Computed values

Compound & Symmetry & Case & Method & Calculated band gap [eV] & experiment \\
\hline
Fr4K2I5Cl & P-3m1 & - & DFT (r2SCAN) & 4.1 & - \\
tetragonal GaLa$_{3}$O & P4/mmm & (110) surface plane, 8.0 Å thick layer & DFT (PBEsol) & 0.0 & - \\
monoclinic PtSe$_{6}$SnV & Cm & isolated sheet, 1 layer thick & HSEsol & 0.9 & - \\
tetragonal IrSc$_{5}$Zn$_{4}$ & P4/mmm & (101) surface plane, 12.8 Å thick layer & DFT (r2SCAN) & 0.0 & - \\
In2AlP3 & Cmc21 & (010) surface, 10.5 Å film & hybrid DFT (HSE06) & 1.9 & - \\
tetragonal ordered In$_{0.2}$Al$_{0.8}$N & I$\bar{4}$ & (100) surface plane, 3.5 Å thick layer & HISS & 1.9 & In0.2Al0.8N (alloy, P63mc): band gap 4.24 eV (film, along c, 300 K, spectroscopic ellipsometry) \\
monoclinic AsP$_{5}$ & Cm & - & r2SCAN-L & 0.5 & - \\
monoclinic CoMg$_{4}$ & C2/c & (001) surface plane, 7.8 Å thick layer & DFT (PBEsol) & 0.0 & - \\
tetragonal Cl$_{5}$Fr$_{2}$MoO & I4mm & (100) surface plane, 3.6 Å thick layer & DFT (PBEsol) & 0.8 & - \\
orthorhombic InPd$_{3}$Sn$_{2}$ & Cmcm & (100) surface plane, 12.2 Å thick layer & r2SCAN+SOC & 0.0 & - \\
TiAuZn2 & F-43m & - & r2SCAN+SOC & 0.0 & - \\
NbNiAl2 & P4/mmm & (110) surface, 4.0 Å film & BLYP & 0.0 & - \\
cubic MgPdZnZr & F$\bar{4}$3m & (110) surface plane, 9.2 Å thick layer & WC & 0.0 & - \\
rhombohedral BiKSeTe & R3m & (11$\bar{2}$0) surface plane, 8.7 Å thick layer & DFT (LDA) & 1.5 & - \\
GaAl3N3Sb & P3m1 & - & hybrid DFT (HSE06) & 0.0 & - \\
monoclinic GaInN$_{4}$SnZn & Pm & - & GAM & 0.0 & - \\